Simulation summary

compound & symmetry & system & theory & result & experimental value \\
\hline
Ga$_2$MnO$_4$ & Fd$\bar{3}$m & temperature: 300, grain: 50, mass of: Ga, mass: 114.8 & Boltzmann equation in PET-OMat, on a structure that the potential relaxed and DFT didn't, with Ga's mass set to 114.8 & wave-like tunneling fraction of κ$_L$ at 300 K from the Boltzmann transport equation with a machine learning potential and one element's atomic mass altered 5.19 %; four-phonon scattering fraction for heat-carrying phonons at 300 K (BTE, MLIP, one element's mass changed) 3.8 %; phonon mean free path at 50% cumulative lattice thermal conductivity at 300 K (BTE, machine-learning potential, one element's mass changed) 100.5 nm; lattice thermal conductivity along the a axis at 300 K from the Boltzmann transport equation using a machine learning interatomic potential, with the mass of one element altered 11.32 W m-1 K-1; lattice thermal conductivity along the b axis at 300 K from the Boltzmann transport equation using a machine-learning potential with the atomic mass of one element changed 11.32 W m-1 K-1; lattice thermal conductivity along the c axis at 300 K (BTE, machine-learning potential) with the atomic mass of one element changed 11.32 W m-1 K-1 & - \\
Se8S & C2 & - & r2SCAN+rVV10 & largest eigenvalue of κ$_{lat}$ (r2SCAN, phonon BTE, T = 300 K) 3.16 W m-1 K-1 & - \\
AlV3O6F2 & Pmma & - & r2SCAN+U & theoretical minimum vertical gap between the valence and conduction bands 0.70 eV & - \\
ZrCaO$_2$ & P6$_3$/mmc & - & r2SCAN, Reuss's bound at 300 K & r2SCAN-calculated K$_{Reuss}$ at 300 K 164.7 GPa & - \\
VKCl$_6$ & C2/c & - & a fit to the RPA's screening (on r2SCAN's bands) & screening wavenumber 1.22 Å⁻¹ & - \\
ScSbO$_4$ & P2/c & - & DFT-r2SCAN & mass per unit volume 5.48 g cm⁻³; energy above the lowest-energy combination of other phases -87 meV/atom; cohesive energy per atom 5.55 eV per atom & - \\
ordered In0.5Ga0.25Al0.25P & No. 121 & - & DFT-HSE06 & theoretical band gap E$_g$ 2.18 eV & In0.5Ga0.25Al0.25P (alloy, F-43m): band gap 2.25 eV (disordered alloy, at direct-indirect crossover composition) \\
Cs2CdGeTe4 & Fddd & - & r2SCAN+rVV10 & volume per atom 40.6 Å3/atom & - \\
Be$_4$Cu & I4/m & - & DFT-r2SCAN & DOS at the Fermi level 0.159 per eV per atom & - \\
Cd$_2$RbCsBr$_6$ & R32 & temperature: 600, bands: hse06, doping: 21 & Boltzmann transport at a constant relaxation time (r2SCAN's bands fitted to HSE06's, with spin-orbit coupling) & doping-optimized n-type power factor at 600 K for a 10 fs scattering time 5.7 μW/(cm K²); doping-optimised n-type power factor along the most favourable axis at 600 K for a 10 fs scattering time 6.0 μW/(cm K²); n-type PF_best/PF_worst at 600 K and the optimal doping for the best axis 1.1; p-type Seebeck coefficient S (CRTA, p = 10²¹ cm⁻³, T = 600 K) 144 uV/K; inertial (conductivity) effective mass at 10²¹ holes/cm³ and 600 K 1.68 m₀; p-type Fermi surface complexity factor N$_v$*K* (10²¹ cm⁻³, 600 K) 2.2 & - \\
LiGeS & P$\bar{3}$m1 & - & DFT-r2SCAN & formation energy from the elements -0.85 eV per atom & - \\
TaO$_5$As & C2 & start: r²SCAN & GW (G₀W₀@r2SCAN) & theoretical band gap E$_g$ 5.76 eV & - \\
Ta$_2$Ti$_2$SrBa$_2$NaO$_{12}$ & P$\bar{4}$m2 & - & DFT-r2SCAN & mass per unit volume 6.75 g cm⁻³; cohesive energy per atom 6.56 eV per atom; DOS at the Fermi level 0.202 per eV per atom & - \\
Sc$_2$LiO$_3$ & Immm & spin-orbit: if heavy & DFT-r2SCAN & ω$_{log}$ (r2SCAN, with any SOC correction) 37.0 meV; r2SCAN London penetration depth λ$_L$ in the clean limit, including any SOC correction 55 nm; clean-limit coherence length (r2SCAN, with any SOC correction) 498 nm; superconducting gap variation across the Fermi surface (r2SCAN, SOC-corrected where applicable) 131 %; λ$_{ep}$⟨(ħω)²⟩ in r²SCAN, including any correction for spin–orbit coupling 711 meV² & - \\
γ-BiB3O6 & P21/c & - & DFT-HSE06 & theoretical band gap E$_g$ 4.94 eV & BiB3O6 (C2): band gap 4.55 eV (single crystal) \\
SnGa$_2$CdAs$_4$ & I$\bar{4}$2m & - & Boltzmann equation in r2SCAN+rVV10 & off-diagonal fraction κ$_{OD}$/κ$_L$ at 300 K (BTE, r2SCAN) 1.17 %; κ$_L$ anisotropy (max/min) at 300 K from the r²SCAN phonon BTE 1.14; lowest directional κ$_L$ at 300 K (r2SCAN, phonon BTE) 10.79 W m-1 K-1; r2SCAN Boltzmann-equation mean phonon linewidth relative to frequency at 300 K 0.96 %; average lattice thermal conductivity at 300 K (r2SCAN+rVV10) 11.8 W m-1 K-1 & - \\
Mg$_5$LaSb$_9$Se$_9$S$_{11}$ & Cm & (001) face & DFT-r2SCAN & surface energy per unit area 0.10 J m⁻² & - \\
VNbO$_5$ & P4/nmm & - & DFT-r2SCAN & net magnetization 0.00 μB per atom & - \\
chalcopyrite SnZnSb$_2$ & - & temperature: 300 & Boltzmann equation in r2SCAN+rVV10 & average lattice thermal conductivity at 300 K from the Boltzmann transport equation with r2SCAN 12.41 W m-1 K-1; lowest directional κ$_L$ at 300 K (r2SCAN, phonon BTE) 11.99 W m-1 K-1; κ$_L$ anisotropy (max/min) at 300 K from the r²SCAN phonon BTE 1.05; r2SCAN Boltzmann-equation mean phonon linewidth relative to frequency at 300 K 0.82 %; off-diagonal fraction κ$_{OD}$/κ$_L$ at 300 K (BTE, r2SCAN) 1.42 % & thermal conductivity 4.1 W/(m K) (polycrystal, 85% dense, 295 K, less the electrons' part, laser flash) \\
Rh$_2$W & Cmcm & - & DFT-PBEsol & formation energy from the elements -0.24 eV per atom & - \\
Al$_3$SiP$_2$ON$_7$ & Pm & (010) face & DFT-r2SCAN & surface energy per unit area 2.43 J m⁻² & - \\
Co5Pt & Cmmm & (151) surface & DFT-r2SCAN & E$_{vac}$ − E$_F$ 4.77 eV & - \\
InGeSe$_3$ & P$\bar{3}$1m & - & Boltzmann equation in r2SCAN+rVV10 & off-diagonal fraction κ$_{OD}$/κ$_L$ at 300 K (BTE, r2SCAN) 4.00 %; κ$_L$ anisotropy (max/min) at 300 K from the r²SCAN phonon BTE 3.55; lowest directional κ$_L$ at 300 K (r2SCAN, phonon BTE) 1.29 W m-1 K-1; r2SCAN Boltzmann-equation mean phonon linewidth relative to frequency at 300 K 1.90 %; average lattice thermal conductivity at 300 K (r2SCAN+rVV10) 3.5 W m-1 K-1 & - \\
Al$_2$GeTe & I$\bar{4}$2d & (211) face & r2SCAN+rVV10 & surface energy per unit area 0.85 J m⁻² & - \\